Sc3Al4 (Immm); r2SCAN; volume 19 Å³/atom
Ga4Au3PdY2 (P-4m2); r2SCAN; volume 19 Å³/atom
Zn7AuCu5 (Imm2); r2SCAN; volume 14 Å³/atom
ordered CaIrIn1.5Al0.5 (Cm); r2SCAN; volume 22 Å³/atom
C17H13FN2OS (P-1); r2SCAN+rVV10; volume 10 Å³/atom
InRhCoSc (F-43m); r2SCAN; volume 16 Å³/atom
Sr3PtIn3Ge2 (P-62m); r2SCAN; volume 25 Å³/atom
La5Ir3In2 (I213); r2SCAN; volume 27 Å³/atom
CuSeO3·2H2O (P2_12_12_1); r2SCAN+U; volume 10 Å³/atom; vs experiment: volume = 10.28 Å³/atom (diffraction)
Zr6SiBi2 (P-62m); r2SCAN; volume 23 Å³/atom
Au7Ag2Pd2 (Immm); r2SCAN; volume 18 Å³/atom
Pu5Ru3 (I4/mcm); r2SCAN; volume 22 Å³/atom; vs experiment: volume = 20.63 Å³/atom (diffraction)
NaNpMo2O8 (I-4); r2SCAN+U; volume 13 Å³/atom
Co6YAs4 (P-6m2); r2SCAN; volume 13 Å³/atom
D023-Ga3Zr; r2SCAN; volume 17 Å³/atom
TiNaCs2F6 (C2/m); r2SCAN+U; volume 17 Å³/atom; vs experiment: TiNaCs2F6 (P-3m1): volume = 17.47 Å³/atom (diffraction)
Ca5N2S2 (C2/m); r2SCAN; volume 21 Å³/atom
C19H18OS (P-1); r2SCAN+rVV10; volume 9 Å³/atom
Al3Co4Ti2 (P-3m1); r2SCAN; volume 13 Å³/atom
BiLuCa2O6 (P2_1/c); r2SCAN; volume 13 Å³/atom
C18H24N6O6S2 (P-1); r2SCAN+rVV10; volume 10 Å³/atom
IrFe3Hf2 (R-3m); r2SCAN; volume 15 Å³/atom
SnSb2Te4 (R-3m); r2SCAN+rVV10; volume 33 Å³/atom; vs experiment: volume = 31.94 Å³/atom (diffraction)
Cd2CeI8 (C2/m); r2SCAN+rVV10; volume 42 Å³/atom
Pt2Rh3Co3 (Pmmm); r2SCAN; volume 13 Å³/atom
AlGa4Zn (C2/c); r2SCAN; volume 18 Å³/atom
AgPt3Y4 (Pm); r2SCAN; volume 23 Å³/atom
CrW4Ta3 (P4/mmm); r2SCAN; volume 16 Å³/atom
beta-hafnium tetrafluoride; r2SCAN; volume 12 Å³/atom; vs experiment: volume = 11.89 Å³/atom (diffraction)
KLi3Pa4S12 (Im-3); r2SCAN; volume 24 Å³/atom
ordered Mg0.5Cd0.5S (R-3m); r2SCAN; volume 19 Å³/atom
Nb2GaF11 (Ibam); r2SCAN; volume 17 Å³/atom